Task: estimate the r²SCAN result for cubic ZrHg2OF6 in Fd-3m, #227.
Answer: formation energy -2.6 eV per atom

Task: estimate the r2SCAN+U result for O1-CoO2 in P-3m1.
Answer: formation energy -0.8 eV per atom

Q: What does GGA-PBE give for rhombohedral Hf3B2N2 in R-3m, #166?
A: The formation energy is -1.4 eV per atom.

Q: What does r²SCAN give for tetragonal NiNa4O4 in P4_2/nmc, #137?
A: The formation energy is -1.3 eV per atom.

Q: What does GGA-PBE give for tetragonal CaSO4 in P4/nbm, #125?
A: The formation energy is -2.1 eV per atom.
Measurements on CaSO4 (Cmcm) find a formation enthalpy of -1434 kJ/mol (high-temperature oxide melt solution calorimetry).

Task: estimate the r2SCAN+rVV10 result for monoclinic ordered CsI0.5Br2.5 in P2_1/m, #11.
Answer: formation energy -1.1 eV per atom

Task: estimate the vdW-DF-cx result for TlAgSe in Pnma.
Answer: formation energy -0.2 eV per atom
Measurements on it find a formation enthalpy of -74.3 kJ/mol (298 K, EMF).

Q: What does r2SCAN+rVV10 give for monoclinic OsPb2Br6 in P2_1/c, #14?
A: The formation energy is -0.6 eV per atom.

Task: estimate the r²SCAN result for orthorhombic In3Ho5 in Pbam, #55 (without spin polarization).
Answer: formation energy -0.5 eV per atom

Q: What does r²SCAN give for trigonal Na2S2O6 in P321, #150?
A: The formation energy is -1.7 eV per atom.
Measurements on Na2S2O6 (phase not stated) find a formation enthalpy of -399.9 kcal/mol (298 K).

Q: What does r2SCAN+U+rVV10 give for rhombohedral MnNiF6 in R-3, #148?
A: The formation energy is -2.5 eV per atom.

Task: estimate the GGA-PBE result for rhombohedral AlGdO3 in R-3c, #167.
Answer: formation energy -3.2 eV per atom
When AlGdO3 (perovskite, Pnma) is measured, the formation enthalpy is -1785 kJ/mol (298 K).

Q: What does r²SCAN give for tetragonal Rh2LaTe2 in I4/mmm, #139?
A: The formation energy is -0.8 eV per atom.

Q: What does optB86b-vdW give for hexagonal SnCsP in P6_3mc, #186?
A: The formation energy is -0.4 eV per atom.

Q: What does r2SCAN+rVV10 give for triclinic Cu2AgCsTe2 in P-1, #2?
A: The formation energy is -0.4 eV per atom.

Task: estimate the r²SCAN result for tetragonal OsMgPb2O6 in I4/m, #87.
Answer: formation energy -1.6 eV per atom

Task: estimate the r²SCAN result for orthorhombic SnCo2Se4 in Pmn2_1, #31.
Answer: formation energy -0.3 eV per atom

Task: estimate the GGA-PBE result for monoclinic VSrCsO4 in P2_1/m, #11.
Answer: formation energy -2.6 eV per atom

Q: What does GGA-PBE give for cubic Sn4Cu4Sc3 in P-43m, #215?
A: The formation energy is -0.3 eV per atom.

Q: What does r²SCAN give for rhombohedral Ti3Mn2MgO8 in R-3m, #166?
A: The formation energy is -2.9 eV per atom.

Task: estimate the r2SCAN+rVV10 result for PbZnIn2Se4 in Cmc21.
Answer: formation energy -0.6 eV per atom

Task: estimate the r²SCAN result for tetragonal AlCsF4 in P4/mmm, #123.
Answer: formation energy -3.6 eV per atom

Q: What does r²SCAN give for hexagonal Co12Mg2P7 in P-6, #174?
A: The formation energy is -0.5 eV per atom.

Task: estimate the r2SCAN+U result for monoclinic Rb3CrO7C2 in P2/m, #10.
Answer: formation energy -1.9 eV per atom